Relaxed structures from a DFT study of K on Nb's site in Nb2O5 (C2/c)

They can include metastable forms and reference structures, such as a clean host or a free molecule. Learned potentials proposed many of the starting structures, and made any amorphous part.

A periodic cell (KNb19O50, charge +4, net moment 2 μB), relaxed in HSE06 with forces of up to 0.37 eV/Å left:
70
Lattice="6.3972 -7.3394 0.0298 -7.8231 -2.4465 5.3619 -4.9713 -7.3394 -5.4214" pbc="T T T"
O -5.812 -8.085 -4.163
Nb -1.112 -13.335 -4.121
Nb -3.629 -10.792 -3.956
O -1.899 -14.925 -3.288
O -1.71 -10.182 -3.329
O -4.179 -9.38 -2.807
O 2.121 -11.817 -2.703
O -0.684 -12.533 -2.571
O -7.187 -10.071 -2.547
O -0.8 -7.59 -2.528
O -3.27 -11.866 -2.084
O 3.272 -9.351 -2.033
O -3.252 -6.954 -1.762
Nb -1.576 -5.973 -1.602
Nb -1.227 -10.959 -1.436
Nb -7.909 -8.576 -1.366
O -6.096 -7.828 -1.403
O 0.344 -5.448 -1.359
Nb 2.3 -10.948 -1.272
Nb 2.033 -6.108 -1.35
Nb -4.159 -13.149 -1.196
O -6.004 -12.839 -1.24
O 0.438 -10.271 -1.21
Nb -4.342 -8.411 -1.222
O -8.783 -12.074 -0.693
O -2.319 -9.419 -0.693
O -2.702 -14.419 -0.63
O 3.994 -7.037 -0.604
O -2.32 -4.401 -0.58
O -4.925 -10.042 -0.154
O 1.354 -2.759 -0.162
O 1.515 -7.583 -0.07
O -1.492 -12.013 0.015
O -4.802 -5.123 -0.013
O -7.836 -9.484 0.139
O -7.672 -14.656 0.209
O -1.332 -6.912 0.169
O -10.219 -10.394 0.494
O -1.1 -1.688 0.581
O -4.025 -12.603 0.677
O -3.896 -7.702 0.716
O 2.35 -5.157 0.724
K -11.654 -8.413 0.791
O -3.755 -2.715 0.76
Nb -1.944 -8.429 0.904
O -6.807 -11.726 1.254
Nb -8.661 -10.989 1.321
Nb -5.139 -11.024 1.344
O -0.301 -9.272 1.312
O -6.726 -6.813 1.305
Nb -8.467 -6.069 1.303
Nb 1.505 -8.659 1.371
Nb -4.957 -6.164 1.416
O -0.387 -4.243 1.446
Nb -2.229 -3.912 1.495
O -3.114 -9.963 1.934
O -9.415 -7.534 2.097
O -3.027 -5.432 2.162
O -5.722 -9.55 2.514
O -5.536 -4.716 2.604
O 0.47 -7.166 2.686
O -8.486 -5.041 2.763
O -1.747 -7.711 2.951
O -4.523 -7.148 3.424
O -4.684 -2.136 3.383
O -0.456 -7.886 3.479
Nb -2.896 -10.671 3.56
O -1.083 -10.345 4.086
Nb -5.698 -3.662 4.082
Nb -2.863 -6.189 4.176

A periodic cell (KNb19O50, charge +3, net moment 1 μB), relaxed in HSE06 with forces of up to 0.25 eV/Å left:
70
Lattice="6.3972 -7.3394 0.0298 -7.8231 -2.4465 5.3619 -4.9713 -7.3394 -5.4214" pbc="T T T"
O -6.078 -7.958 -4.171
Nb -1.01 -13.436 -4.141
Nb -3.592 -10.836 -3.994
O -1.691 -10.197 -3.337
O -1.998 -14.894 -3.242
O -4.173 -9.413 -2.831
O 2.141 -11.79 -2.729
O -0.637 -12.558 -2.61
O -7.17 -10.032 -2.526
O -0.791 -7.597 -2.524
O -3.241 -11.886 -2.093
O 3.261 -9.347 -2.012
O -3.252 -6.974 -1.771
Nb -1.218 -11.008 -1.452
Nb -1.55 -5.995 -1.547
Nb -7.899 -8.562 -1.355
O -6.098 -7.82 -1.357
Nb 2.303 -10.948 -1.279
Nb -4.339 -8.434 -1.276
Nb 2.069 -6.073 -1.342
O 0.34 -5.455 -1.316
Nb -4.139 -13.142 -1.176
O -5.977 -12.818 -1.238
O 0.433 -10.284 -1.222
O -8.755 -12.052 -0.705
O -2.323 -9.459 -0.696
O 3.922 -6.967 -0.705
O -2.705 -14.422 -0.598
O -2.319 -4.398 -0.593
O 1.397 -2.8 -0.193
O -4.901 -10.037 -0.145
O 1.494 -7.588 -0.079
O -4.807 -5.13 -0.051
O -1.474 -12.046 0.002
O -7.838 -9.478 0.147
O -7.66 -14.637 0.171
O -1.362 -6.959 0.167
O -10.203 -10.421 0.507
O -1.329 -1.617 0.464
O -4.003 -12.588 0.691
O -3.896 -7.703 0.715
O 2.422 -5.202 0.714
K -11.709 -8.516 0.848
O -3.799 -2.713 0.766
Nb -1.987 -8.5 0.915
O -6.771 -11.7 1.268
Nb -8.64 -11 1.327
O -0.326 -9.279 1.329
O -6.706 -6.794 1.332
Nb -8.47 -6.101 1.335
Nb -5.101 -10.99 1.374
Nb 1.483 -8.639 1.371
Nb -4.927 -6.149 1.398
O -0.353 -4.263 1.437
Nb -2.175 -3.808 1.469
O -3.107 -9.986 1.995
O -9.397 -7.555 2.115
O -3.005 -5.336 2.122
O -5.728 -9.511 2.514
O -5.528 -4.696 2.585
O 0.449 -7.178 2.729
O -8.491 -5.057 2.784
O -1.776 -7.685 2.932
O -4.515 -7.096 3.398
O -4.685 -2.142 3.405
O -0.505 -7.891 3.489
Nb -2.874 -10.711 3.668
O -1.061 -10.346 4.096
Nb -2.837 -6.168 4.148
Nb -5.669 -3.666 4.077

A periodic cell (KNb19O50, charge +2, net moment 2 μB), relaxed in HSE06 with forces of up to 0.13 eV/Å left:
70
Lattice="6.3972 -7.3394 0.0298 -7.8231 -2.4465 5.3619 -4.9713 -7.3394 -5.4214" pbc="T T T"
Nb -0.728 -13.758 -4.37
Nb -3.472 -10.98 -4.092
O -5.689 -7.251 -4.048
O -1.664 -10.201 -3.378
O -1.953 -14.917 -3.313
O -4.172 -9.534 -2.822
O 1.172 -12.122 -2.664
O -7.145 -9.991 -2.694
O -0.097 -12.313 -2.636
O -0.802 -7.606 -2.58
O -3.068 -11.892 -2.118
O 3.081 -9.593 -2.084
O -3.308 -6.999 -1.876
O -4.861 -14.935 -1.683
Nb -7.869 -8.561 -1.458
Nb -4.327 -8.485 -1.371
O -6.117 -7.85 -1.388
Nb -1.581 -6.168 -1.404
O -5.953 -12.725 -1.324
Nb -1.412 -10.794 -1.337
Nb 2.019 -5.951 -1.285
O 0.291 -5.416 -1.331
O 0.389 -10.192 -1.214
Nb -4.128 -13.04 -1.106
Nb 2.151 -10.882 -1.102
O -8.787 -12.002 -0.802
O -2.433 -9.402 -0.661
O 3.904 -7.094 -0.711
O -2.543 -4.569 -0.701
O -2.614 -14.351 -0.621
O 1.413 -2.769 -0.207
O -4.929 -10.057 -0.149
O 1.408 -7.56 -0.07
O -4.978 -5.183 -0.134
O -1.482 -11.981 -0.017
O -7.832 -9.503 0.044
O -1.489 -2.298 0.009
O -7.72 -14.546 0.069
O -1.467 -7.04 0.151
O -10.194 -10.382 0.468
O 2.4 -5.204 0.634
O -4.001 -2.803 0.625
O -4.033 -12.591 0.699
O -3.97 -7.703 0.692
K -11.513 -8.317 0.856
O -6.774 -11.706 1.247
Nb -8.621 -10.998 1.256
Nb -2.237 -8.575 1.333
Nb 1.392 -8.626 1.34
O -6.706 -6.853 1.343
Nb -8.467 -6.24 1.289
Nb -2.039 -3.762 1.312
Nb -5.12 -10.885 1.434
O -0.392 -9.189 1.387
Nb -4.93 -6.125 1.38
O -0.293 -4.371 1.428
O -3.186 -10.108 2.043
O -3.091 -5.234 1.985
O -9.423 -7.53 2.101
O -5.613 -4.661 2.533
O -5.751 -9.516 2.584
O 0.584 -7.058 2.647
O -8.484 -5.052 2.703
O -2.187 -7.58 2.811
O -4.667 -2.135 3.306
O -4.658 -7.015 3.392
Nb -2.738 -11.066 3.924
Nb -2.81 -6.119 4.05
Nb -5.644 -3.653 4.049
O -1.037 -10.296 4.091

A periodic cell (KNb19O50, charge +1, net moment 1 μB), relaxed in HSE06 with forces of up to 0.29 eV/Å left:
70
Lattice="6.3972 -7.3394 0.0298 -7.8231 -2.4465 5.3619 -4.9713 -7.3394 -5.4214" pbc="T T T"
Nb -0.69 -13.665 -4.224
Nb -3.511 -10.982 -4.09
O -5.672 -7.236 -4.053
O -1.707 -10.161 -3.386
O -1.933 -14.93 -3.327
O -4.197 -9.549 -2.818
O -7.169 -9.996 -2.714
O -0.16 -12.319 -2.629
O 1.213 -11.995 -2.642
O -0.798 -7.589 -2.603
O -3.077 -11.908 -2.14
O 3.103 -9.582 -2.076
O -3.287 -7.027 -1.877
O -4.853 -14.95 -1.682
Nb -7.873 -8.55 -1.453
Nb -1.373 -10.83 -1.361
Nb -4.302 -8.499 -1.361
O -6.108 -7.878 -1.387
Nb -1.548 -6.163 -1.418
O -5.939 -12.724 -1.342
Nb 2.127 -10.99 -1.251
Nb 2.06 -5.977 -1.251
O 0.316 -5.438 -1.319
O 0.368 -10.177 -1.155
Nb -4.12 -13.056 -1.115
O -8.786 -12.007 -0.797
O -2.42 -9.425 -0.679
O 3.912 -7.043 -0.651
O -2.549 -4.58 -0.719
O -2.609 -14.364 -0.627
O 1.407 -2.755 -0.2
O -4.925 -10.073 -0.138
O 1.419 -7.575 -0.071
O -4.984 -5.185 -0.1
O -7.692 -14.534 0.049
O -1.511 -11.988 -0.005
O -7.833 -9.511 0.031
O -1.493 -2.276 0.015
O -1.46 -7.052 0.136
O -10.197 -10.359 0.445
O 2.397 -5.19 0.649
O -4.008 -2.84 0.572
O -4.047 -12.607 0.701
O -3.965 -7.714 0.683
K -11.514 -8.275 0.878
Nb -8.641 -11.008 1.242
O -6.78 -11.689 1.252
Nb 1.434 -8.691 1.308
Nb -2.206 -8.591 1.313
Nb -8.467 -6.187 1.325
Nb -2.096 -3.756 1.289
Nb -5.115 -10.896 1.447
O -0.376 -9.206 1.391
O -6.715 -6.851 1.354
Nb -4.934 -6.151 1.386
O -0.332 -4.361 1.391
O -3.186 -10.095 2.044
O -3.104 -5.244 1.985
O -9.424 -7.51 2.117
O -5.623 -4.675 2.546
O -5.729 -9.515 2.599
O 0.607 -7.087 2.647
O -8.494 -5.023 2.72
O -2.176 -7.578 2.784
O -4.665 -2.145 3.293
O -4.644 -7.023 3.403
Nb -2.803 -11.001 3.967
Nb -2.81 -6.12 4.032
Nb -5.67 -3.647 4.041
O -1.057 -10.294 4.087

A periodic cell (KNb19O50), relaxed in HSE06 with forces of up to 0.16 eV/Å left:
70
Lattice="6.3972 -7.3394 0.0298 -7.8231 -2.4465 5.3619 -4.9713 -7.3394 -5.4214" pbc="T T T"
Nb -0.678 -13.587 -4.088
Nb -3.509 -10.968 -4.081
O -5.639 -7.149 -3.947
O -1.712 -10.161 -3.359
O -1.951 -14.945 -3.27
O 2.033 -11.801 -2.759
O -4.205 -9.485 -2.821
O -7.156 -9.994 -2.569
O -0.7 -12.502 -2.522
O -0.767 -7.595 -2.541
O -3.256 -11.834 -2.062
O 3.215 -9.389 -2.004
O -3.246 -7.023 -1.808
Nb -1.213 -11.056 -1.452
Nb -7.883 -8.518 -1.372
Nb -1.527 -6.116 -1.372
O -5.97 -12.75 -1.26
Nb 2.252 -10.984 -1.299
Nb -4.302 -8.483 -1.346
O -6.106 -7.856 -1.303
O 0.369 -5.449 -1.285
Nb -4.151 -13.085 -1.153
O 0.422 -10.25 -1.213
Nb 2.099 -6.028 -1.225
O -8.738 -11.976 -0.725
O -2.381 -9.456 -0.68
O -2.684 -14.386 -0.606
O 3.932 -7.014 -0.602
O -2.429 -4.534 -0.619
O 1.413 -2.78 -0.208
O -4.879 -10.023 -0.085
O 1.467 -7.59 -0.067
O -4.896 -5.161 -0.096
O -7.713 -14.501 0.146
O -1.503 -11.992 0.056
O -7.855 -9.474 0.118
O -1.462 -2.22 0.123
O -1.394 -7.043 0.164
O -10.209 -10.404 0.509
O -4.03 -12.605 0.709
K -11.454 -8.305 0.746
O 2.379 -5.177 0.689
O -3.87 -7.679 0.763
O -3.932 -2.762 0.777
Nb -2.139 -8.752 1.064
O -6.747 -11.644 1.301
Nb -8.631 -10.996 1.314
O -0.366 -9.259 1.366
Nb 1.48 -8.635 1.387
O -6.685 -6.78 1.37
Nb -8.479 -6.142 1.383
Nb -4.901 -6.126 1.392
O -0.33 -4.314 1.439
Nb -2.106 -3.719 1.397
Nb -5.063 -10.928 1.468
O -3.109 -10.035 2.063
O -9.353 -7.545 2.144
O -3.042 -5.266 2.058
O -5.682 -9.485 2.602
O -5.546 -4.677 2.595
O 0.458 -7.129 2.737
O -8.492 -5.026 2.783
O -1.775 -7.603 2.908
O -4.499 -7.068 3.415
O -4.7 -2.107 3.407
O -0.522 -7.828 3.477
Nb -2.853 -10.969 4.068
O -1.044 -10.315 4.125
Nb -2.854 -6.11 4.105
Nb -5.683 -3.631 4.085

A periodic cell (KNb19O50, charge -1, net moment 1 μB), relaxed in HSE06 with forces of up to 0.43 eV/Å left:
70
Lattice="6.3972 -7.3394 0.0298 -7.8231 -2.4465 5.3619 -4.9713 -7.3394 -5.4214" pbc="T T T"
Nb -3.519 -10.974 -4.065
Nb -0.715 -13.541 -4.026
O -5.675 -7.116 -3.92
O -1.719 -10.161 -3.369
O -1.926 -14.995 -3.283
O 1.999 -11.783 -2.806
O -4.206 -9.495 -2.844
O -7.129 -10.014 -2.599
O -0.765 -7.604 -2.573
O -0.758 -12.467 -2.499
O -3.277 -11.814 -2.041
O 3.203 -9.4 -1.979
O -3.245 -7.029 -1.844
O -4.848 -14.947 -1.709
Nb -1.298 -10.963 -1.376
Nb -7.839 -8.522 -1.387
Nb -1.525 -6.133 -1.391
O -5.967 -12.771 -1.272
Nb 2.229 -10.993 -1.329
Nb -4.224 -8.527 -1.33
O -6.068 -7.911 -1.293
O 0.348 -5.458 -1.284
O 0.4 -10.255 -1.192
Nb 2.098 -6 -1.217
Nb -4.133 -13.07 -1.049
O -8.763 -12.015 -0.785
O -2.421 -9.442 -0.68
O -2.442 -4.551 -0.659
O -2.601 -14.353 -0.604
O 3.923 -7.009 -0.617
O 1.41 -2.785 -0.197
O -4.899 -10.08 -0.092
O 1.459 -7.615 -0.07
O -4.921 -5.18 -0.139
O -7.737 -14.509 0.127
O -1.525 -11.971 0.094
O -7.843 -9.506 0.088
O -1.42 -7.061 0.148
O -1.457 -2.217 0.121
O -10.188 -10.416 0.483
O -3.942 -7.694 0.711
O 2.362 -5.204 0.701
O -3.92 -2.814 0.73
O -4.027 -12.604 0.775
K -11.47 -8.366 0.779
O -6.747 -11.671 1.306
Nb -8.616 -11.027 1.287
Nb 1.499 -8.697 1.347
Nb -2.147 -8.621 1.296
O -0.346 -9.224 1.427
O -6.688 -6.797 1.363
Nb -8.458 -6.141 1.409
Nb -4.903 -6.128 1.358
O -0.329 -4.35 1.417
Nb -2.098 -3.726 1.365
Nb -5.068 -10.899 1.498
O -3.09 -5.241 2.01
O -3.138 -10.087 2.057
O -9.36 -7.553 2.127
O -5.591 -4.66 2.547
O -5.707 -9.475 2.602
O 0.635 -7.042 2.645
O -2.176 -7.586 2.785
O -8.481 -5.042 2.822
O -4.641 -7.022 3.432
O -4.657 -2.147 3.373
Nb -2.847 -10.937 4.077
O -1.032 -10.289 4.123
Nb -2.825 -6.163 4.059
Nb -5.661 -3.655 4.06

A periodic cell (KNb19O50, charge -2), relaxed in HSE06 with forces of up to 0.32 eV/Å left:
70
Lattice="6.3972 -7.3394 0.0298 -7.8231 -2.4465 5.3619 -4.9713 -7.3394 -5.4214" pbc="T T T"
Nb -3.53 -11.01 -4.067
Nb -0.7 -13.546 -4.038
O -5.658 -7.119 -3.933
O -1.722 -10.159 -3.376
O -1.865 -14.994 -3.278
O 1.994 -11.765 -2.777
O -4.204 -9.514 -2.838
O -7.102 -10.009 -2.595
O -0.764 -7.606 -2.571
O -0.73 -12.463 -2.515
O -3.27 -11.879 -2.092
O 3.2 -9.404 -1.977
O -3.238 -7.025 -1.86
O -4.896 -14.952 -1.503
Nb -1.326 -10.979 -1.395
Nb -7.841 -8.494 -1.359
Nb -1.524 -6.111 -1.39
O -6.018 -12.647 -1.307
Nb 2.201 -10.965 -1.302
Nb -4.219 -8.522 -1.341
O -6.048 -7.908 -1.289
O 0.349 -5.471 -1.292
O 0.368 -10.247 -1.209
Nb 2.112 -6.021 -1.247
Nb -4.211 -13.157 -1.135
O -8.777 -12.031 -0.783
O -2.433 -9.445 -0.686
O -2.457 -4.55 -0.662
O -2.491 -14.336 -0.589
O 3.93 -7.009 -0.631
O 1.415 -2.771 -0.18
O -4.9 -10.074 -0.089
O -4.934 -5.157 -0.121
O 1.459 -7.59 -0.029
O -7.711 -14.508 0.108
O -1.519 -11.95 0.098
O -7.824 -9.519 0.097
O -1.424 -7.072 0.135
O -1.461 -2.214 0.109
O -10.177 -10.41 0.488
O -4.04 -12.654 0.728
O -3.953 -7.685 0.696
O 2.384 -5.203 0.679
K -11.452 -8.373 0.84
O -3.932 -2.766 0.762
O -6.74 -11.684 1.309
Nb -8.607 -11.031 1.293
Nb -2.138 -8.619 1.287
O -0.353 -9.242 1.433
Nb 1.476 -8.63 1.422
O -6.693 -6.789 1.366
Nb -8.471 -6.146 1.374
Nb -4.904 -6.13 1.365
O -0.347 -4.341 1.379
Nb -2.124 -3.696 1.373
Nb -5.039 -10.953 1.462
O -3.145 -10.091 2.04
O -3.108 -5.228 2.008
O -9.351 -7.558 2.129
O -5.698 -9.517 2.603
O -5.598 -4.66 2.561
O 0.63 -7.084 2.697
O -2.209 -7.571 2.752
O -8.504 -5.037 2.791
O -4.654 -7.029 3.416
O -4.62 -2.152 3.393
Nb -2.793 -6.148 4.049
Nb -2.841 -10.943 4.06
O -1.034 -10.304 4.117
Nb -5.652 -3.65 4.07

A periodic cell (KNb19O50, charge -3, net moment 1 μB), relaxed in HSE06 with forces of up to 0.12 eV/Å left:
70
Lattice="6.3972 -7.3394 0.0298 -7.8231 -2.4465 5.3619 -4.9713 -7.3394 -5.4214" pbc="T T T"
O 0.474 -14.742 -4.544
Nb -0.945 -13.38 -4.136
Nb -3.584 -10.979 -3.961
K -3.857 -6.37 -3.953
O -1.71 -15.005 -3.405
O -1.661 -10.142 -3.419
O 2.087 -11.65 -2.815
O -4.183 -9.452 -2.832
O -0.628 -12.552 -2.593
O -7.099 -10.033 -2.599
O -0.777 -7.605 -2.555
O -3.132 -11.818 -2.105
O 3.18 -9.341 -1.963
O -3.225 -7.073 -1.7
O -6.039 -12.693 -1.405
Nb -1.462 -11.023 -1.365
Nb -7.82 -8.526 -1.376
O -6.006 -7.872 -1.374
Nb 2.093 -6.069 -1.435
Nb -4.289 -13.604 -1.273
Nb 2.134 -10.913 -1.287
O 0.322 -10.298 -1.288
Nb -1.498 -6.097 -1.321
O 0.316 -5.45 -1.279
Nb -4.243 -8.555 -1.235
O -8.75 -12.011 -0.798
O 3.783 -6.959 -0.811
O -2.384 -14.353 -0.661
O -2.483 -4.571 -0.654
O -4.979 -15.001 -0.594
O -2.41 -9.472 -0.634
O 1.432 -7.64 -0.181
O -4.882 -10.087 -0.084
O -4.94 -5.153 -0.122
O 1.47 -2.726 -0.085
O -7.736 -14.54 0.094
O -1.425 -11.979 0.12
O -7.737 -9.51 0.085
O -1.492 -2.294 0.065
O -1.41 -7.065 0.203
O -10.091 -10.357 0.461
O -3.95 -12.622 0.673
O 2.388 -5.22 0.665
O -3.957 -7.706 0.755
O -3.935 -2.741 0.775
O -6.705 -11.713 1.271
Nb -8.566 -11.038 1.314
Nb -2.145 -8.624 1.332
Nb -4.96 -11.114 1.409
O -0.35 -9.258 1.4
Nb 1.406 -8.52 1.367
O -6.736 -6.777 1.376
Nb -8.578 -6.14 1.402
Nb -4.975 -6.13 1.376
O -0.37 -4.311 1.379
Nb -2.197 -3.706 1.355
O -3.111 -5.265 2.017
O -3.139 -10.107 2.057
O -9.396 -7.588 2.136
O -5.753 -9.505 2.446
O 0.869 -6.981 2.437
O -5.576 -4.652 2.574
O -2.143 -7.624 2.821
O -8.565 -5.042 2.813
O -4.674 -7.022 3.364
O -4.619 -2.101 3.38
O -1.008 -10.332 4.049
Nb -2.762 -6.114 4.024
Nb -2.853 -10.873 4.137
Nb -5.62 -3.617 4.084

A periodic cell (KNb19O50, charge -4), relaxed in HSE06 with forces of up to 0.19 eV/Å left:
70
Lattice="6.3972 -7.3394 0.0298 -7.8231 -2.4465 5.3619 -4.9713 -7.3394 -5.4214" pbc="T T T"
O 0.504 -14.64 -4.625
Nb -0.821 -13.512 -4.174
Nb -3.539 -11.059 -4.004
K -3.827 -6.338 -3.93
O -1.663 -10.157 -3.425
O -1.813 -15.021 -3.341
O 2.108 -11.596 -2.823
O -4.167 -9.493 -2.83
O -0.59 -12.582 -2.606
O -7.104 -10.035 -2.596
O -0.776 -7.604 -2.564
O -3.13 -11.847 -2.102
O 3.19 -9.316 -1.922
O -3.223 -7.094 -1.7
O -6.047 -12.662 -1.404
Nb -1.426 -11.098 -1.41
Nb -7.821 -8.503 -1.382
O -6 -7.906 -1.374
Nb 2.077 -6.04 -1.405
Nb -4.316 -13.59 -1.278
Nb 2.144 -10.89 -1.277
O 0.324 -10.298 -1.283
Nb -4.217 -8.607 -1.255
Nb -1.513 -6.105 -1.326
O 0.3 -5.437 -1.269
O -8.751 -11.969 -0.815
O 3.759 -6.946 -0.787
O -2.405 -14.35 -0.655
O -2.489 -4.576 -0.662
O -5.011 -14.978 -0.584
O -2.404 -9.505 -0.635
O 1.415 -7.638 -0.17
O -4.883 -10.089 -0.054
O -4.939 -5.154 -0.141
O 1.479 -2.753 -0.1
O -7.818 -14.439 0.085
O -1.414 -11.997 0.114
O -7.766 -9.511 0.078
O -1.461 -2.313 0.062
O -1.415 -7.076 0.193
O -10.118 -10.375 0.472
O -3.948 -12.603 0.698
O 2.393 -5.25 0.653
O -3.958 -7.706 0.755
O -3.926 -2.732 0.774
O -6.709 -11.688 1.288
Nb -8.576 -11.038 1.302
Nb -2.138 -8.642 1.326
Nb -4.959 -11.103 1.444
O -0.354 -9.257 1.419
Nb 1.415 -8.498 1.389
O -6.74 -6.772 1.372
Nb -8.58 -6.12 1.415
Nb -4.972 -6.139 1.355
O -0.359 -4.313 1.377
Nb -2.18 -3.697 1.354
O -3.114 -5.256 1.986
O -3.14 -10.101 2.086
O -9.389 -7.584 2.144
O 0.774 -6.962 2.434
O -5.749 -9.495 2.483
O -5.565 -4.657 2.557
O -2.159 -7.62 2.811
O -8.566 -5.038 2.827
O -4.684 -7.01 3.357
O -4.631 -2.107 3.392
O -0.987 -10.347 3.999
Nb -2.773 -6.098 4.008
Nb -5.608 -3.63 4.074
Nb -2.823 -10.835 4.202

A periodic cell (KNb19O50, charge -3, net moment 1 μB), relaxed in HSE06:
70
Lattice="6.3972 -7.3394 0.0298 -7.8231 -2.4465 5.3619 -4.9713 -7.3394 -5.4214" pbc="T T T"
O 0.491 -14.64 -4.559
Nb -0.827 -13.506 -4.15
Nb -3.517 -11.014 -4.034
K -3.805 -6.308 -4.006
O -1.675 -10.164 -3.415
O -1.872 -14.991 -3.322
O 2.088 -11.614 -2.837
O -4.166 -9.506 -2.83
O -0.608 -12.562 -2.59
O -7.115 -10.018 -2.611
O -0.78 -7.61 -2.569
O -3.157 -11.882 -2.076
O 3.198 -9.336 -1.926
O -3.233 -7.087 -1.735
O -6.029 -12.649 -1.378
Nb -1.364 -11.048 -1.393
Nb -7.836 -8.482 -1.371
O -6.006 -7.907 -1.373
Nb 2.086 -6.035 -1.386
Nb -4.252 -13.361 -1.326
Nb 2.191 -10.926 -1.288
O 0.356 -10.285 -1.26
Nb -4.22 -8.594 -1.262
Nb -1.504 -6.121 -1.336
O 0.304 -5.445 -1.271
O -8.756 -11.989 -0.817
O 3.762 -6.957 -0.765
O -4.984 -15.013 -0.703
O -2.41 -14.326 -0.653
O -2.395 -9.505 -0.652
O -2.477 -4.58 -0.659
O -4.934 -5.167 -0.152
O -4.875 -10.096 -0.055
O 1.403 -7.609 -0.104
O 1.457 -2.761 -0.14
O -7.802 -14.451 0.092
O -1.428 -11.979 0.108
O -7.781 -9.506 0.081
O -1.466 -2.325 0.071
O -1.418 -7.081 0.187
O -10.128 -10.396 0.467
O -3.983 -12.643 0.684
O -3.956 -7.712 0.742
O 2.387 -5.234 0.668
O -3.942 -2.748 0.763
O -6.712 -11.691 1.289
Nb -8.577 -11.032 1.29
Nb -2.142 -8.64 1.332
Nb -4.963 -6.138 1.349
O -0.354 -9.254 1.432
Nb 1.447 -8.574 1.386
O -6.735 -6.769 1.369
Nb -8.572 -6.125 1.413
O -0.334 -4.335 1.408
Nb -2.139 -3.719 1.369
Nb -4.968 -11.086 1.455
O -3.104 -5.259 1.99
O -3.143 -10.099 2.089
O -9.386 -7.582 2.141
O -5.754 -9.51 2.507
O -5.567 -4.65 2.541
O 0.693 -7.02 2.594
O -2.155 -7.614 2.814
O -8.565 -5.03 2.82
O -4.674 -7.012 3.365
O -4.631 -2.109 3.392
O -0.992 -10.336 4.03
Nb -2.781 -6.118 4.017
Nb -5.611 -3.627 4.055
Nb -2.824 -10.847 4.208

A periodic cell (KNb19O50, charge +4), relaxed in HSE06 with forces of up to 0.20 eV/Å left:
70
Lattice="6.3972 -7.3394 0.0298 -7.8231 -2.4465 5.3619 -4.9713 -7.3394 -5.4214" pbc="T T T"
Nb -0.976 -13.235 -4.215
Nb -3.625 -10.762 -3.971
O -6.52 -8.126 -3.998
O -1.669 -15.042 -3.408
O -1.703 -10.185 -3.333
O -4.212 -9.334 -2.87
O 2.107 -11.804 -2.743
O -0.681 -12.547 -2.577
O -7.186 -10.117 -2.482
O -0.794 -7.604 -2.51
O -3.27 -11.85 -2.089
O 3.262 -9.359 -2.008
O -3.249 -6.962 -1.754
Nb -1.544 -5.976 -1.559
Nb -1.238 -10.989 -1.423
O -5.971 -12.8 -1.277
Nb 2.287 -10.968 -1.293
Nb -7.887 -8.596 -1.31
O -6.09 -7.825 -1.337
Nb 2.062 -6.099 -1.345
O 0.344 -5.459 -1.318
Nb -4.142 -13.144 -1.195
O 0.425 -10.284 -1.225
Nb -4.335 -8.41 -1.247
O -2.673 -14.43 -0.668
O -8.731 -12.041 -0.719
O -2.333 -9.439 -0.682
O 3.96 -6.948 -0.676
O -2.332 -4.41 -0.603
O 1.405 -2.772 -0.195
O -4.89 -10.042 -0.139
O 1.525 -7.599 -0.064
O -4.825 -5.149 -0.055
O -1.485 -12.034 0.025
O -7.602 -14.592 0.16
O -7.799 -9.477 0.193
O -1.35 -6.96 0.174
O -10.162 -10.408 0.482
O -1.529 -1.706 0.533
O -3.999 -12.61 0.674
O -3.896 -7.708 0.729
O 2.398 -5.165 0.724
O -3.851 -2.777 0.779
K -11.682 -8.524 0.854
Nb -2.006 -8.46 0.926
O -6.764 -11.712 1.272
O -0.328 -9.326 1.293
Nb 1.433 -8.714 1.344
O -6.716 -6.799 1.343
Nb -8.469 -6.081 1.346
Nb -8.621 -11.011 1.352
Nb -5.091 -11.007 1.369
Nb -4.949 -6.139 1.409
O -0.359 -4.248 1.415
Nb -2.177 -3.817 1.467
O -3.102 -9.985 2.027
O -9.399 -7.555 2.105
O -3.003 -5.386 2.114
O -5.723 -9.527 2.518
O 0.56 -7.13 2.613
O -5.519 -4.678 2.593
O -8.476 -5.058 2.804
O -1.657 -7.681 2.933
O -0.371 -7.837 3.444
O -4.503 -7.111 3.407
O -4.667 -2.103 3.373
Nb -2.889 -10.716 3.684
Nb -2.839 -6.116 4.072
Nb -5.687 -3.643 4.086
O -1.075 -10.328 4.153
